crystal; space group; system; functional; result; measured
SrPt₂GaAl; I4̄m2; -; DFT-r2SCAN; "lattice parameter a 4.230 Å; c lattice constant 11.14 Å; crystallographic density Dx 9.573 g/cm3; mean nearest-neighbour distance 2.686 Å"; -
Sn₃As₄; P4̄3m; pressure: 1 GPa; DFT-r2SCAN; "lattice parameter a 5.774 Å; crystallographic density Dx 5.656 g/cm3; mean nearest-neighbour distance 2.641 Å; shortest bond length from Sn to its first coordination sphere 2.641 Å; longest Sn bond length in the first coordination shell 2.641 Å; relative change in volume ΔV/V0 -2.208 %"; -
Mo₃Si₄C₇; R3m; pressure: 2.5 GPa; DFT-r2SCAN; "lattice parameter a 3.092 Å; c lattice constant 57.04 Å; crystallographic density Dx 5.108 g/cm3; mean nearest-neighbour distance 1.909 Å; shortest bond length from C to its first coordination sphere 1.859 Å; longest C bond length in the first coordination shell 2.102 Å"; -
1T-Nb₂CS₂; -; pressure: 0.5 GPa; r2SCAN+D3(BJ); "lattice parameter a 3.268 Å; c lattice constant 8.523 Å; crystallographic density Dx 5.517 g/cm3; mean nearest-neighbour distance 2.332 Å; shortest bond length from C to its first coordination sphere 2.230 Å; longest C bond length in the first coordination shell 2.230 Å"; Nb2CS2 (P-3m1) at ambient pressure: a = 3.269, c = 8.547 Å (diffraction)